Crystal	Space group	System	Theory	Calculated band gap [eV]	lab value
double perovskite Cs2NaBiCl6	-	-	hybrid DFT (HSE06)	4.68	optical gap 3.42 eV (UV-vis absorption)
alpha-BeSO4	-	-	HSEsol	9.17	-
zinc-blende CuCl	F-43m	-	vdW-DF3-opt2	0.54	band gap 3.43 eV (zincblende, 4.2 K, direct)
perovskite BaZrS3	Pnma	on the r2SCAN+rVV10 structure	hybrid DFT (HSE06)	1.80	band gap 1.78 eV (powder, diffuse reflectance)